Computed values

CaAlSiN3 (Cc)
functional: B3LYP
lattice parameter along the a axis: 9.882 angstrom
b-axis lattice constant: 5.674 angstrom
lattice parameter c: 5.063 angstrom
angle β between lattice vectors a and c: 90.07 deg

columbite NiNb2O6
functional: r2SCAN0
magnetization M: 0.2 Bohr magnetons per atom

orthorhombic BaY2CuO5 (Pnma)
functional: DFT-PBE
V/N: 14 Å^3/atom
experiment: volume 13.66 Å³/atom (293 K, diffraction)

rock salt NiO
functional: revPBE
site-resolved spin magnetic moment of Ni: 1.40 μB
experiment: ordered moment 1.81 μB (single crystal, for Ni, form factor extrapolated to Q = 0, neutron diffraction)

cubic KB6 (Pm-3m), on the r2SCAN structure
functional: DFT-HSE06
computed E_gap: 0.0 eV

hexagonal Pt2B (P63/mmc)
functional: PBE0
magnetization M: 0.1 Bohr magnetons per atom

zincite (ZnO)
functional: optB88-vdW
bulk modulus: 136 GPa
experiment: bulk modulus 139.4 GPa (wurtzite)

B2 YRh (Pm-3m)
functional: B3LYP
enthalpy of formation: -1.2 eV per atom
experiment: formation enthalpy -152 kJ/mol

o-Ni4B3
functional: r2SCAN0
lattice parameter along the a axis: 11.768 angstrom
b-axis lattice constant: 2.948 angstrom
lattice parameter c: 6.455 angstrom
experiment: a = 11.954, b = 2.982, c = 6.568 Å (diffraction, on the paper's own axes)

rhombohedral Bi (R-3m)
functional: revPBE
V/N: 38 Å^3/atom
experiment: volume 35.39 Å³/atom (diffraction)

TbPO4 (I41/amd)
functional: HSE06+D3
clamped-ion dielectric permittivity ε(∞): 3.04

farringtonite (Mg3(PO4)2)
functional: RPBE
enthalpy of formation: -2.5 eV per atom
experiment: formation enthalpy -3780.7 kJ/mol (298 K)